## NaCl-type sodium bromide
PBE results
mean clamped-ion dielectric constant: 2.835
mean long-wavelength refractive index: 1.684
double refraction (n_e − n_o): 0.000
measured: electronic permittivity = 2.62 (NaCl structure, square of refractive index), refractive index = 1.64 (single crystal, at 589.3 nm)

## (110) gallium arsenide surface, slab thickness = 16.3 Å
SevenNet-l3i5 (machine-learned potential) results
surface formation energy: 0.54 J m-2
measured: surface energy = 0.86 J/m² (zinc-blende, (110) face)

## CuV2O6 in P-1, (100) surface, 6.9 Å film
PBEsol results
E_vac − E_CBM: 6.26 eV

## Cs4Sn3PbI12 in Im-3m
optB88-vdW results
average volume per atom: 50.7 Å^3/atom

## Ni3Cu3Al2 in P-4m2, neutral Cu antisite on the Ni site (CuNi) (site 1 of 3), 32-atom supercell, elemental reference states
r2SCAN results
remark: doubtful: it includes the strain energy of another functional's geometry
formation energy: 0.46 eV

## (110) LaSO surface in Cmce, slab thickness = 10.9 Å
PBE+D3(BJ) results
remark: doubtful: it includes the strain energy of another functional's geometry
surface formation energy: 1.11 J m-2

## ScGaAl6N8 in C2/m, neutral vacant N site (VN) (next to 4 Al, 1 Ga and 1 Sc), 48-atom supercell, elemental reference states
PBEsol results
formation energy: 4.77 eV

## rutile tin dioxide in P42/mnm, neutral vacant O site (VO), 24-site supercell
PBEsol+D3(BJ) results
theoretical largest eigenvalue gap in the neighborhood of the Fermi level: 1.009 eV
theoretical energy gap between occupied and unoccupied states: 1.009 eV
measured: undoped SnO2 (P42/mnm): band gap = 3.6 eV (bulk)

## ilmenite-type zinc metastannate in R-3
HSE06@PBE results
theoretical energy gap: 3.00 eV
measured: band gap = 3.7 eV (powder, optical absorption)

## 4H-tin disulfide, ultrathin sheet, 1 ML
SevenNet-0+D3(BJ) (machine-learned potential) results
cleaving energy: 0.28 J m-2

## CrFeO3 in R32, Mn substituting for Cr, 1 in 8
PBEsol results
a: 4.936 Å
c-axis lattice parameter: 13.51 Å
average distance from the impurity site to the 6 nearest atoms: 1.952 Å
atomic volume change ΔΩ/Ω_0: -0.131 %

## MgZnSSe in P3m1, (11-20) surface, 6.1 Å film
PBEsol+D3(BJ) results
remark: doubtful: it includes the strain energy of another functional's geometry
surface formation energy: 0.78 J m-2

## indium monotelluride in R3m, ultrathin sheet, 1 ML
PBE+D3(BJ) results
mean NN distance: 2.815 Å
distance between the outermost atomic planes: 5.596 Å
a: 4.293 Å

## B2 AuMg in Pm-3m, neutral vacant Mg site (VMg), 32-site supercell
PBE results
mean radial displacement of the defect's first coordination shell (positive outward): -0.018 Å
largest host-atom relaxation distance: 0.051 Å

## (111) face-centered cubic cobalt surface, slab thickness = 12.2 Å
r2SCAN results
net magnetization: 1.80 μ_B/atom

## PbTiBr6 in R3, ultrathin sheet, 1 ML
PBE+D3(BJ) results
valence band maximum below the vacuum level: 6.75 eV

## (110) rocksalt cesium chloride surface, slab thickness = 4.9 Å
PET-OMat-S (machine-learned potential) results
surface formation energy: 0.15 J m-2

## MnAl6 in Cmcm
PBEsol results
D(E) averaged from about 0.4 eV below to about 0.4 eV above E_F: 0.335 states/eV per atom

## (001) MgGeO2 surface in Pnma, slab thickness = 5.0 Å
PBEsol results
theoretical minimum vertical band gap: 3.443 eV

## Ga3AsSb2 in P3m1, Se dopant on a Sb site (SeSb) (site 2 of 2), 1 out of 8
WC results
remark: doubtful: it includes the strain energy of another functional's geometry
substitution energy: -0.22 eV

## (10-10) Mg2SnZn3S3Se3 surface in P31m, slab thickness = 18.1 Å
HSE06@PBE results
E_vac − E_CBM: 3.27 eV

## SnSi3CGe3 in Cm, (010) surface, 7.6 Å film
PBE results
remark: doubtful
workfunction: 4.49 eV

## SnSi4C5 in R3m, Ge dopant on a Sn site (GeSn), 1 out of 4
PBE0@PBE results
theoretical largest eigenvalue gap in the neighborhood of the Fermi level: 2.750 eV
theoretical energy gap between occupied and unoccupied states: 2.750 eV

## strontium fluoride, (110) surface slab, approx. thickness 8 Å, Ba instead of the outermost Sr
HSE06@PBE results
E_vac − E_CBM: 0.66 eV

## InGa2Al3P6 in P31m
LDA results
harmonic mean of the directional hole effective masses: 0.299 m0
isotropic shear modulus μ (Hill approximation): 47.10 GPa
VRH-averaged elastic modulus E: 119.5 GPa
maximum zone-centre vibrational frequency of the computational cell: 432.1 cm^-1
mixing enthalpy with respect to P3m1 GaAlP2 and P3m1 InAlP2: -5.384 meV atom⁻¹
VRH Poisson's ratio: 0.268

## (11-20) InAlN2 surface in P3m1, slab thickness = 8.3 Å
HSE06@PBE results
E_vac − E_CBM: 4.02 eV

## (11-20) VSiC2 surface in P3m1, slab thickness = 4.7 Å
MACE-MPA-0 (machine-learned potential) results
surface formation energy: 2.05 J m-2

## (010) InGa2N3 surface in Imm2, slab thickness = 15.0 Å
HSE06@PBE results
theoretical energy gap: 1.67 eV

## CsRbCl2 in P4/mmm
MACE-MPA-0 (machine-learned potential) results
maximum zone-centre vibrational frequency of the computational cell: 129.7 cm^-1
mixing enthalpy with respect to Pm-3m RbCl and Pm-3m CsCl: 9.047 meV atom⁻¹

## NbNiAl2 in I-4m2, Si substituting for Al (site 2 of 2), 1 in 18
PW91 results
D(E) averaged from about 0.4 eV below to about 0.4 eV above E_F: 0.811 states/eV per atom

## CoNiSi4 in R-3m, Ru dopant on a Co site (RuCo), 1 out of 4
PBEsol results
D(E) averaged from about 0.4 eV below to about 0.4 eV above E_F: 0.230 states/eV per atom

## Sn4As3 in R-3m
PBEsol results
a: 4.082 Å
c-axis lattice parameter: 35.90 Å
density: 6.728 g cm⁻³
mean NN distance: 2.802 Å
min. internuclear distance: 2.763 Å
measured: a = 4.09, c = 36.06 Å (laitakarite type)